r²SCAN+SOC predicts that the (001) surface of Ta2NbGe6 (C222) (6.8 Å film) has a work function of 4.43 eV.
PBE+D3(BJ) gives a 2D form of S8 Sn3 V1 (P-3m1, #164) (2 layers) a calculated band gap of 0.00 eV.
DFT (r2SCAN) predicts that Cs2SiCl5F (I4mm) has a mean electron effective mass of 0.68 m_e.
DFT (PBEsol) gives N2 Ta1 W1(11-20) (P3m1, #156) (9.1 Å film) a surface energy of 1.35 J/m2.
SevenNet-l3i5 (machine-learned potential) gives In1 N3 Sc1 Y1 (P3m1, #156) a volume of 13.1 Å³/atom.
DFT (LDA) predicts that C1 Si6 Sn1 (P-42m, #111) has a lattice constant a of 5.298 Å and a lattice constant c of 5.169 Å.
DFT (LDA) gives a sheet of MoTe2 (P21/m) (3 layers) a density of states within about 0.2 eV of the Fermi level of 0.341 states/eV per atom.
DFT (PBEsol) predicts that silver subfluoride (Ag2F) (P-3m1, #164) has a volume of 14.3 Å³/atom. When Ag2F (P-3m1) is measured, the volume is 14.56 Å³/atom (diffraction).
DFT (PBEsol) gives MnP-type chromium monophosphide(001) (8.8 Å film) (remark: doubtful) a calculated band gap of 0.00 eV.
DFT (LDA) predicts that a sheet of Bi2SbGaTe6 (Cm) (1 layer) (remark: doubtful: it includes the strain energy of another functional's geometry) has a formation energy of -0.08 eV/atom.
DFT (PBEsol) gives O6 Sn1 Sr2 Ti1(100) (I4/m, #87) (5.6 Å film) an ionization energy of 5.49 eV.
r²SCAN+D3(BJ) predicts that a 2D form of S3 Sb4 Se3 (P2/m, #10) (1 layer) has an electron affinity of 4.91 eV.
DFT (r2SCAN) predicts that S_N (site 3 of 3) in Hf1 N5 Ti4 (R-3m, #166) (5% S) has a lattice constant a of 3.067 Å, a lattice constant c of 37.53 Å, a mean distance from the doped site to its 6 nearest neighbours of 2.381 Å and a change in volume per atom of 2.649 %.
PBE0 predicts that Al1 Ga1 La1 O6 Sc1 (R3, #146) has a calculated band gap of 7.21 eV.
DFT (LDA) gives Cu_Au (next to 6 Ga and 3 Mg) in Au1 Ga1 Mg1 (P31m, #157) (1 in 9) (remark: doubtful: it includes the strain energy of another functional's geometry) a substitution energy of 0.63 eV.
PBE+D2 predicts that a slab model of the (001) surface of Fe2 Mg1 O3 (about 13 Å thick, with Co for the outermost Fe) has a net magnetic moment of 1.14 μB/atom.
PET-OMAD-S (machine-learned potential) gives Cl4 La1 Rb1(11-20) (R-3m, #166) (5.1 Å film) a surface energy of 0.06 J/m2.
PET-OMat-S (machine-learned potential) gives SiC (Iba2) a volume of 10.1 Å³/atom. Experiment gives SiC (R3m) a volume of 10.36 Å³/atom (diffraction).
HSE06@PBE gives a 2D form of Hf1 S1 Se1 (C2/m, #12) (3 layers) a calculated smallest direct gap of 1.666 eV.
DFT (PBEsol) predicts that Se1 Ta2(100) (P4/nmm, #129) (6.7 Å film) has a mean distance to the nearest neighbour of 2.622 Å, a distance between the film's outermost nuclei of 5.344 Å and a shortest distance between two atoms of 2.581 Å.
DFT (LDA) predicts that V_Si^0 in zinc-blende SiGe (54-atom cell) (remark: doubtful) has a net spin moment of the cell of 0.245 μB and a largest spin moment on one atom of 0.035 μB.
AM05 gives matlockite-type PbFBr(100) (4.1 Å film) an ionization energy of 6.79 eV.
DFT (PBE) gives Al1 C1 Ta1 Ti1(10-10) (P-3m1, #164) (10.7 Å film) a surface energy of 2.81 J/m2.
r²SCAN+rVV10 gives PbSe (Cmcm) a formation energy of -0.66 eV/atom. In the lab, PbSe (clausthalite, Fm-3m) shows a formation enthalpy of -24.6 kcal/mol, or -0.533 eV/atom.
AM05 predicts that Al3 As1 P2(11-20) (P3m1, #156) (9.9 Å film) has a calculated smallest direct gap of 1.017 eV.
PBE+D4 predicts that V_O^0 (site 1 of 6) in Al1 Ga1 In2 O6 (Cm, #8) (30-atom cell, from the pure elements) (remark: doubtful: it includes the strain energy of another functional's geometry) has a formation energy of 4.32 eV.
DFT (PBE) predicts that Fe2CoPt2MnNi2 (C2/m) has a calculated band gap of 0.00 eV.
SCAN predicts that a 2D form of Janus SnSSe (P3m1, #156) (3 layers) (remark: doubtful) has an electron affinity of 5.82 eV.
DFT (PBE) gives Mo1 Si6 W2(001) (C222, #21) (13.3 Å film) a work function of 4.27 eV.
HSE06@PBE gives a 2D form of Cd1 Cl4 Zn1 (C2/m, #12) (1 layer) a calculated band gap of 5.52 eV.
WC predicts that the (10-10) surface of wurtzite MgS (P63mc) (7.0 Å film) has an ionization energy of 6.54 eV.
DFT (PBEsol) predicts that As5 Ga1 In4(100) (Imm2, #44) (4.3 Å film) (remark: doubtful: it includes the strain energy of another functional's geometry) has a surface energy of 0.50 J/m2.